Simulation summary

r²SCAN predicts that a S dopant on a B site in WB (tungsten monoboride) (C2/c) (1 out of 14) has a substitutional energy of 4.4 eV.
rigid-ion Morse (force field) gives ZnCa2O3 (Cmc21) a lowest Γ-point phonon frequency excluding acoustic modes (imaginary reported as negative) of 111.2 cm^-1.
MACE-MPA-0 (machine-learned potential) predicts that hexagonal perovskite rubidium cobalt trichloride(11-20) surface (6.9 Å thick film) has a surface energy σ of 0.2 J/m².
r²SCAN predicts that a neutral In-on-vanadium antisite in InNi5V (P4/mmm) (28-atom host supercell) has a near-Fermi-level density of states (DOS, window half-width ≈ 0.4 eV) of 0.576 states/eV per atom.
PET-OMat-S (machine-learned potential) predicts that ordered PbSnS0.5Se1.5 (P4mm) has a volume per atom of 28 A^3/atom.
BEEF-vdW predicts that V5S8 (pentavanadium octasulfide) (C2/m) has a near-Fermi-level density of states (DOS, window half-width ≈ 0.4 eV) of 0.724 states/eV per atom, a spin polarisation near the Fermi level of 15.21 % and a maximum spin magnetic moment on a single atom of 1.709 μ_B. Experiment gives it an ordered moment of 1.5 μB (for V, neutron diffraction).
EAM (force field) predicts that CuAg4(001) surface (Cmcm) (6.0 Å thick film) has a surface energy σ of 1.0 J/m².
PBEsol+SOC predicts that L10 NiFe(110) surface (7.0 Å thick film) has a WF of 4.7 eV.
HISS+SOC gives NbHfO4 (P-421m) (remark: doubtful: the run may have ended in a false, metastable or unconverged electronic or spin state) a near-Fermi-level density of states (DOS, window half-width ≈ 0.4 eV) of 0.231 states/eV per atom.
HISS gives ordered Sr0.5Ca0.5O2(010) surface (C2/m) (7.1 Å thick film) an electron affinity χ of 0.7 eV.
MACE-MPA-0 (machine-learned potential) predicts that IrRh2Ni2Al5 (R3m) has a K_0 of 194 GPa.
r²SCAN gives NaCl-type plutonium phosphide a volume per atom of 23 A^3/atom. Experimentally, PuP (Fm-3m) has a volume of 22.71 Å³/atom (diffraction).
r²SCAN gives ordered PbS0.875Se0.125 (Cmmm) a lattice parameter a of 8.486 Å, a lattice parameter b of 24.00 Å and a lattice parameter c of 4.243 Å.
PET-MAD-S 1.6+D3(BJ) (machine-learned potential) predicts that AtBr3 (Cmc21) (remark: doubtful: it relaxed to a cell whose proportions differ from the given one's by over 8%) has a volume per atom of 36 A^3/atom.
r2SCAN+rVV10 gives Pt2Sn2TiSe10 (P3m1) a lattice parameter a of 3.737 Å and a lattice parameter c of 29.05 Å.
HISS gives a neutral Ni-on-Ga antisite in Ga2Ni3La2 (P21/m) (28-atom host supercell) a near-Fermi-level density of states (DOS, window half-width ≈ 0.4 eV) of 0.471 states/eV per atom.